DFT results

crystal	space group	system	measured	theory	V/N [Å^3/atom]
Se₃Zr	P2₁/m, No. 11	+1% uniaxial strain along [010]	unstrained Se3Zr (P21/m): volume 23.74 Å³/atom (diffraction)	HSE06+D3(BJ)	22.6
Au₅Ge	C2/m, No. 12	-	-	PET-OMat-S (machine-learned potential)	18.1
GaAl3N2As2	P3m1	-	-	HISS+SOC	16.0
Nb₂S	P4/nmm, No. 129	-	-	r2SCAN+D3(BJ)	16.9
SrPdZnGa2	I-4m2	-	-	PET-OMAD-S (machine-learned potential)	19.7
MgS₄W	P2/c, No. 13	-	-	PET-OMAD-S (machine-learned potential)	20.0
InTi	P4/mmm, No. 123	-	-	r2SCAN	19.0
SeZn	P4₂/mnm, No. 136	-	SeZn (F-43m): volume 22.76 Å³/atom (diffraction)	PBEsol	23.6
Ti2NbNi	Cmmm	-	-	HSE06	15.4
Ba₂NaO₃	Immm, No. 71	-	-	MACE-MPA-0 (machine-learned potential)	19.2
Ga₂MgS₂SeTe	P1, No. 1	-	-	LDA	24.3
Ca2La4Sn2AsN	I4/mmm	-	-	WC	29.2